Calculated properties

DFT-PBE run on cubic AlAgCs₂Cl₆ (Fm3̄m), Sn at the Al position, on 1 of 4 sublattice sites finished: theoretical largest gap near E_F = 1.942 eV, theoretical ε(lowest unoccupied) − ε(highest occupied) = 0.000 eV
HSE06@PBE run on GeSiO4 (C2221), neutral F interstitial, 24-atom cell finished: theoretical largest gap near E_F = 3.701 eV, theoretical ε(lowest unoccupied) − ε(highest occupied) = 2.027 eV, net spin magnetic moment per cell = 1 Bohr magnetons, largest atomic spin magnetic moment = 0.339 Bohr magnetons
HSE06@PBE run on triclinic NaBH₈O₇ (P1̄) finished: theoretical largest gap near E_F = 6.307 eV, theoretical ε(lowest unoccupied) − ε(highest occupied) = 6.307 eV
optB88-vdW run on CdZn4Se5 (Cm), S substituting for Se (site 5 of 5), 1 in 15 finished: theoretical largest gap near E_F = 1.120 eV, theoretical ε(lowest unoccupied) − ε(highest occupied) = 1.120 eV; vs expt.: Cd0.2Zn0.8Se (alloy, zincblende, F-43m): band gap = 2.37 eV (film, 300 K, spectroscopic ellipsometry)